RuGe2 in I4/mcm by DFT (PBEsol) -> bulk modulus B 172 GPa
InPO4 in I41/amd by SevenNet-0+D3(BJ) (machine-learned potential) -> bulk modulus B 154 GPa; vs experimental value: InPO4 (Cmcm): bulk modulus 97 GPa (powder, synchrotron XRD in a diamond anvil cell)
monoclinic In$_2$GaScS$_6$ in #6 by r2SCAN meta-GGA -> bulk modulus B 36 GPa
hexagonal SnPt$_2$Sc in #194 by PET-OMat-S (machine-learned potential) -> bulk modulus B 139 GPa
orthorhombic PbSnCs$_4$Sb$_4$ in #23 by DFT (PBEsol) -> bulk modulus B 14 GPa
trigonal Zr$_5$NbC$_6$ in #164 by PET-OMAD-S (machine-learned potential) -> bulk modulus B 230 GPa
trigonal AlB$_2$P$_2$Sb in #156 by HISS -> bulk modulus B 118 GPa
cubic AlSc$_3$O in #221 by DFT-LDA -> bulk modulus B 119 GPa
rhombohedral ZnRh$_2$Sr in #166 by DFT (PBEsol) -> bulk modulus B 81 GPa
Zn3Ag3Al2 in P-62m by PET-OMAD-S (machine-learned potential) (remark: doubtful: the cell is unstable against strain in DFT) -> bulk modulus B 87 GPa
monoclinic Al$_2$GaN$_2$P in #8 by DFT (PBEsol) -> bulk modulus B 143 GPa
rhombohedral CdLi$_4$N$_2$ in #166 by DFT (PBEsol) -> bulk modulus B 67 GPa
monoclinic Ca$_2$SrRa$_3$Se$_3$Te$_3$ in #8 by PET-MAD-S 1.6 (machine-learned potential) -> bulk modulus B 35 GPa
monoclinic Sb$_4$Te$_4$SeS in #10 by MACE-MPA-0+D3(BJ) (machine-learned potential) -> bulk modulus B 32 GPa
PdAu2Ga in Fmmm by DFT (PBEsol) -> bulk modulus B 159 GPa
cubic Sc$_3$MgO in #221 by optB88-vdW -> bulk modulus B 87 GPa
trigonal Ni$_3$Rh$_5$Ir in #157 by PET-OMat-S (machine-learned potential) -> bulk modulus B 233 GPa
tetragonal Co$_6$MoTi in #123 by DFT (PBEsol) -> bulk modulus B 266 GPa
rhombohedral IrNaTe$_2$ in #160 by PET-MAD-S 1.6 (machine-learned potential) -> bulk modulus B 49 GPa
tetragonal Mo$_4$Ti$_4$C$_3$N in #107 by DFT (PBEsol) -> bulk modulus B 254 GPa
Ag2CdGeS3Se in Cm by HSE12s -> bulk modulus B 55 GPa
Rb2CsTcO4 in I-4 by MACE-MPA-0 (machine-learned potential) -> bulk modulus B 22 GPa
SrCa2Cd3Se6 in C2 by PET-OMat-S+D3(BJ) (machine-learned potential) -> bulk modulus B 56 GPa
monoclinic Al$_4$InSb$_4$P in #8 by HSE06 hybrid DFT -> bulk modulus B 58 GPa
cotunnite-type PbBr$_2$, P = 2 GPa by DFT (PBEsol) -> bulk modulus B 38 GPa
cubic SnV$_6$Ge in #200 by HSE06 hybrid DFT -> bulk modulus B 196 GPa
trigonal Ni$_2$PtCo$_3$ in #156 by DFT (PBEsol) -> bulk modulus B 239 GPa
orthorhombic Li$_2$RbF$_3$ in #71 by PET-MAD-S 1.6 (machine-learned potential) -> bulk modulus B 51 GPa
orthorhombic Hg$_3$S$_2$Se in #44 by DFT (PBEsol) -> bulk modulus B 57 GPa
tetragonal Pt$_3$YGe in #99 by DFT (PBEsol) -> bulk modulus B 131 GPa
Sc2TiAlO in P4/mmm by DFT (PBEsol) -> bulk modulus B 124 GPa
orthorhombic Nb$_2$Hf$_2$N$_3$ in #44 by MACE-MPA-0 (machine-learned potential) -> bulk modulus B 262 GPa